B2 RuGa (Pm-3m, No. 221) by HSE -> cell volume per atom 13.4 A^3/atom [expt.: volume 13.64 Å³/atom (diffraction)]
La4CoAg2 (C2/m), at 8 GPa by HSE -> cell volume per atom 23.8 A^3/atom